DFT (PBEsol) predicts that InAgSe2 in P1, #1 has a density ρ of 5.767 g/cm^3, a mean nearest-neighbour (NN) spacing of 2.575 Å, a lattice parameter along the a axis of 8.514 Å, a lattice constant b of 8.520 Å and a unit-cell edge length c of 8.520 Å. Experimentally, InAgSe2 (chalcopyrite, I-42d) has a density of 5.81 g/cm³ (X-ray).
DFT (PBEsol) gives Ta2Ge3 in C2/m, #12 an E_f of -0.19 eV atom⁻¹.
DFT (PBEsol) predicts that InNi8 in I4/mmm, #139 (ferromagnetic order) has a total magnetic moment per atom of 0.32 Bohr magnetons per atom.
PET-OMat-S (machine-learned potential) gives Cu3Ge in P6_3/mmc, #194 an E_f of 0.00 eV atom⁻¹.
DFT (PBEsol) predicts that In3GaAl3P7 in R3m (+2% biaxial strain in the (0001) plane) has a V/N of 23.1 Å^3/atom.
HSE06+D3 gives C14H12F4I2N2 in P2_1/c, #14 a V/N of 12.0 Å^3/atom. In experiments on C14H12F4I2N2 (P21/c), the volume is 12.43 Å³/atom (123 K, diffraction).
PET-OMAD-S (machine-learned potential) gives CdCu2SiSe2Te2 in Fmm2, #42 ((100) biaxial strain, ε = -1.5%) a strain energy per atom of 3.281 meV per atom and a mean in-plane normal stress in the tension-positive convention of -1.439 GPa.
DFT (PBEsol) predicts that MnFe in R-3m, #166 (remark: not the ground state; doubtful) has a V/N of 10.2 Å^3/atom.